Computed values

As4BeCdSn2 (I-4)
functional: r²SCAN
lattice thermal conductivity in its best direction at 300 K by the Boltzmann equation in r2SCAN: 13.02 W/(m K)

zinc-blende BeSe (F-43m)
functional: r²SCAN+rVV10
lattice thermal conductivity in its best direction at 300 K by the Boltzmann equation in r2SCAN: 105.47 W/(m K)

AgInTe4Zn2 (I-4), temperature: 300
functional: r²SCAN
lattice thermal conductivity in its best direction at 300 K by the Boltzmann equation in r2SCAN: 3.83 W/(m K)
mean lattice thermal conductivity with one isotope of each element at 300 K by the Boltzmann equation in r2SCAN: 3.83 W/(m K)
share of the heat-carrying phonons' scattering that is by four-phonon collisions at 300 K by the Boltzmann equation in r2SCAN: 22.2 %
free path beyond which half of the heat is carried at 300 K by the Boltzmann equation in r2SCAN: 142.5 nm
lattice thermal conductivity along a at 300 K by the Boltzmann equation in r2SCAN: 3.83 W/(m K)
lattice thermal conductivity along b at 300 K by the Boltzmann equation in r2SCAN: 3.83 W/(m K)

RbPO3 (P21/c)
functional: r²SCAN
lattice thermal conductivity in its best direction at 300 K by the Boltzmann equation in r2SCAN: 4.03 W/(m K)

chalcopyrite BeSiAs2 (I-42d)
functional: r²SCAN+rVV10
lattice thermal conductivity in its best direction at 300 K by the Boltzmann equation in r2SCAN: 129.45 W/(m K)
rise in the lattice thermal conductivity in r2SCAN with dispersion forces at 300 K with one isotope of each element: 0.94 %

ordered Cd0.75Zn0.25Se (P-43m)
functional: r²SCAN
lattice thermal conductivity in its best direction at 300 K by the Boltzmann equation in r2SCAN: 5.72 W/(m K)

Pb2SnO4 (P42/mbc)
functional: r²SCAN
lattice thermal conductivity in its best direction at 300 K by the Boltzmann equation in r2SCAN: 4.81 W/(m K)

Al4C2SSe (I-4)
functional: r²SCAN
lattice thermal conductivity in its best direction at 300 K by the Boltzmann equation in r2SCAN: 34.96 W/(m K)

La2PSi (C2/m), temperature: 300
functional: r²SCAN
remark: without scattering by electrons; metallic, and in good metals electrons carry most of the heat; the lattice part leaves out scattering by electrons, so may be too high
lattice thermal conductivity in its best direction at 300 K by the Boltzmann equation in r2SCAN: 7.98 W/(m K)
mean lattice thermal conductivity with one isotope of each element at 300 K by the Boltzmann equation in r2SCAN: 6.17 W/(m K)
lattice thermal conductivity along a at 300 K by the Boltzmann equation in r2SCAN: 4.70 W/(m K)
lattice thermal conductivity along b at 300 K by the Boltzmann equation in r2SCAN: 7.98 W/(m K)
lattice thermal conductivity along c at 300 K by the Boltzmann equation in r2SCAN: 5.86 W/(m K)

Cr2MgSe4 (C2/m), temperature: 300
functional: r²SCAN
remark: without scattering by spins
lattice thermal conductivity in its best direction at 300 K by the Boltzmann equation in r2SCAN: 8.99 W/(m K)
mean lattice thermal conductivity with one isotope of each element at 300 K by the Boltzmann equation in r2SCAN: 6.38 W/(m K)
lattice thermal conductivity along a at 300 K by the Boltzmann equation in r2SCAN: 3.80 W/(m K)
lattice thermal conductivity along b at 300 K by the Boltzmann equation in r2SCAN: 8.99 W/(m K)
lattice thermal conductivity along c at 300 K by the Boltzmann equation in r2SCAN: 6.54 W/(m K)

AlSiCN (Pmc21), temperature: 300, grain: 20
functional: r²SCAN
lattice thermal conductivity in its best direction at 300 K by the Boltzmann equation in r2SCAN: 246.45 W/(m K)
mean lattice thermal conductivity with one isotope of each element at 300 K by the Boltzmann equation in r2SCAN: 219.58 W/(m K)
share of the heat-carrying phonons' scattering that is by four-phonon collisions at 300 K by the Boltzmann equation in r2SCAN: 1.6 %
free path beyond which half of the heat is carried at 300 K by the Boltzmann equation in r2SCAN: 351.9 nm
lattice thermal conductivity along a at 300 K by the Boltzmann equation in r2SCAN: 246.45 W/(m K)
lattice thermal conductivity along b at 300 K by the Boltzmann equation in r2SCAN: 199.11 W/(m K)

hexagonal GaTe (P63/mmc)
functional: r²SCAN+rVV10
lattice thermal conductivity in its best direction at 300 K by the Boltzmann equation in r2SCAN: 17.92 W/(m K)

chalcopyrite AgAlTe2
functional: r²SCAN
lattice thermal conductivity in its best direction at 300 K by the Boltzmann equation in r2SCAN: 1.66 W/(m K)

RhSbSe (P213)
functional: r²SCAN+rVV10
lattice thermal conductivity in its best direction at 300 K by the Boltzmann equation in r2SCAN: 18.15 W/(m K)
rise in the lattice thermal conductivity in r2SCAN with dispersion forces at 300 K with one isotope of each element: 5.3 %

chalcopyrite As2BeSn
functional: r²SCAN+rVV10
lattice thermal conductivity in its best direction at 300 K by the Boltzmann equation in r2SCAN: 26.34 W/(m K)

AlBS4Zn (I-4)
functional: r²SCAN
lattice thermal conductivity in its best direction at 300 K by the Boltzmann equation in r2SCAN: 16.46 W/(m K)

LiBaP (P63/mmc)
functional: r²SCAN
lattice thermal conductivity in its best direction at 300 K by the Boltzmann equation in r2SCAN: 3.15 W/(m K)

TiSn2O4 (P42/mbc)
functional: r²SCAN
lattice thermal conductivity in its best direction at 300 K by the Boltzmann equation in r2SCAN: 5.64 W/(m K)

As3LaZn3 (Pnma)
functional: r²SCAN+rVV10
lattice thermal conductivity in its best direction at 300 K by the Boltzmann equation in r2SCAN: 3.17 W/(m K)

YVO4 (I41/amd), temperature: 300
functional: r²SCAN
lattice thermal conductivity in its best direction at 300 K by the Boltzmann equation in r2SCAN: 11.56 W/(m K)
mean lattice thermal conductivity with one isotope of each element at 300 K by the Boltzmann equation in r2SCAN: 9.28 W/(m K)
share of the heat-carrying phonons' scattering that is by four-phonon collisions at 300 K by the Boltzmann equation in r2SCAN: 7.6 %
free path beyond which half of the heat is carried at 300 K by the Boltzmann equation in r2SCAN: 25.0 nm
lattice thermal conductivity along a at 300 K by the Boltzmann equation in r2SCAN: 8.13 W/(m K)
lattice thermal conductivity along b at 300 K by the Boltzmann equation in r2SCAN: 8.13 W/(m K)
observed: thermal conductivity 8.9 W/(m K) (in the basal plane, 295 K, quasi-one-dimensional flash method)

CaO6Sr2W (P21/c)
functional: r²SCAN
lattice thermal conductivity in its best direction at 300 K by the Boltzmann equation in r2SCAN: 2.91 W/(m K)

AlCuMg2Se4 (I-42m)
functional: r²SCAN+rVV10
lattice thermal conductivity in its best direction at 300 K by the Boltzmann equation in r2SCAN: 5.98 W/(m K)

O4PbZr (P2/c), temperature: 300, grain: 20
functional: r²SCAN
lattice thermal conductivity in its best direction at 300 K by the Boltzmann equation in r2SCAN: 10.50 W/(m K)
mean lattice thermal conductivity with one isotope of each element at 300 K by the Boltzmann equation in r2SCAN: 8.98 W/(m K)
share of the heat-carrying phonons' scattering that is by four-phonon collisions at 300 K by the Boltzmann equation in r2SCAN: 3.5 %
free path beyond which half of the heat is carried at 300 K by the Boltzmann equation in r2SCAN: 46.2 nm
lattice thermal conductivity along a at 300 K by the Boltzmann equation in r2SCAN: 9.84 W/(m K)
lattice thermal conductivity along b at 300 K by the Boltzmann equation in r2SCAN: 6.99 W/(m K)

Ca2SSe2Zn (Cmc21)
functional: r²SCAN
lattice thermal conductivity in its best direction at 300 K by the Boltzmann equation in r2SCAN: 2.23 W/(m K)